- Co2Os2O7 in Fd-3m: PBE+U net magnetization 0.36 μB per atom
- Ti$_3$Cr$_2$Mn$_7$ in P$\bar{3}$m1, trigonal: DFT (PBE) net magnetization 0.12 μB per atom
- MgMn$_6$Ga$_3$As$_3$ in P$\bar{6}$m2, hexagonal, (0001) in-plane biaxial strain of +2.4%: DFT (PBE) net magnetization 1.00 μB per atom
- TiBiAl2O6 in R3: WC net magnetization 0.10 μB per atom
- Pt$_2$NiCu$_3$ in P$\bar{3}$m1, trigonal: revTPSS net magnetization 0.16 μB per atom
- SrGeVO4 in Pnma: PBE+U net magnetization 0.00 μB per atom
- La2MnFeO6 in R-3: r2SCAN meta-GGA (remark: not the ground state) net magnetization 0.10 μB per atom
- NiPS$_3$ in C2/m, monoclinic, under uniaxial strain of +3% in the [100] direction, other dimensions fixed: vdW-DF-cx (remark: not the ground state) net magnetization 0.28 μB per atom
- Fe$_2$RhCo in P4/mmm, tetragonal, strained +1.12% in shear between [100] and [001]: PW91 net magnetization 2.11 μB per atom
- Mn$_3$PtNi$_2$Sb$_3$ in P3m1, trigonal: AM05 net magnetization 1.33 μB per atom
- MnCu$_7$As$_4$ in Amm2, orthorhombic: DFT (PBE) net magnetization 0.27 μB per atom
- TiCr$_3$O$_6$ in R3, rhombohedral, under uniaxial strain of +2% in the [1$\bar{1}$00] direction, other dimensions fixed: DFT (PBEsol) net magnetization 0.20 μB per atom
- CrNbO$_4$ in Cmmm, orthorhombic, antiferromagnetic order between adjacent (010) planes: PBEsol+U net magnetization 0.00 μB per atom
- MnCoAl$_2$ in P4/mmm, tetragonal, (110) in-plane biaxial strain of -2.4%: optB88-vdW net magnetization 0.35 μB per atom
- CdCuO$_2$ in P3m1, trigonal: RPBE net magnetization 0.09 μB per atom
- ScLaBiFeO6 in R3, -0.75% uniaxial strain along [0001]: DFT (PBEsol) (remark: not the ground state) net magnetization 0.50 μB per atom
- FeO in P4$_2$/mmc, tetragonal, with the lattice vectors of CuO: DFT (PBE) net magnetization 1.40 μB per atom
- Li2Ni3VO8 in P2/c: PBE+U net magnetization 0.21 μB per atom
- Ni$_2$VSb in Fm$\bar{3}$m, cubic, with the lattice vectors of Ni$_2$MnSb: r2SCAN meta-GGA net magnetization 0.54 μB per atom
- Ag$_2$MnSn in Fm$\bar{3}$m, cubic: DFT (PBEsol) net magnetization 1.04 μB per atom
- MnFePtCo$_5$ in Pmmm, orthorhombic, under uniaxial strain of +2% in the [010] direction, other dimensions fixed: DFT (PBE) net magnetization 1.79 μB per atom
- CoMgCr$_4$O$_8$ in F$\bar{4}$3m, cubic: AM05 (remark: not the ground state) net magnetization 1.06 μB per atom
- CdMnTe$_2$ in R3m, rhombohedral, at 1.5 GPa: PBEsol0 net magnetization 1.25 μB per atom
- Fe2PtNi in Pmmm: DFT (PBEsol) net magnetization 1.58 μB per atom
- B2 CoFe in Pm$\bar{3}$m, cubic, at 4.5 GPa: DFT (PBE) net magnetization 2.28 μB per atom; vs measured: CoFe (Pm-3m) at ambient pressure: saturation moment per atom 2.42 μB (ordered alloy)
- Sr$_3$VO$_4$ in Pm$\bar{3}$m, cubic: r2SCAN meta-GGA net magnetization 0.00 μB per atom
- SrMnBi$_2$ in I$\bar{4}$m2, tetragonal, +2.25% [110] uniaxial strain: r2SCAN meta-GGA net magnetization 0.00 μB per atom
- MnSiN$_2$ in Pna2$_1$, orthorhombic, (001) in-plane biaxial strain of +1.2%: r2SCAN meta-GGA net magnetization 0.00 μB per atom
- BaRbFe$_4$As$_4$ in Cmmm, orthorhombic, ferromagnetic order: DFT (PBE) net magnetization 0.20 μB per atom
- L21 FeCo$_2$Ge: r2SCAN meta-GGA net magnetization 1.50 μB per atom; vs measured: saturation moment per atom 1.42 μB (polycrystal, saturation magnetisation at 5 K)
- RuNbO$_4$ in Cmmm, orthorhombic: DFT (PBEsol) net magnetization 0.16 μB per atom
- MnHg$_2$Ga$_2$ in Fmmm, orthorhombic, (001) in-plane biaxial strain of -2.4%: DFT (PBEsol) (remark: not the ground state) net magnetization 0.20 μB per atom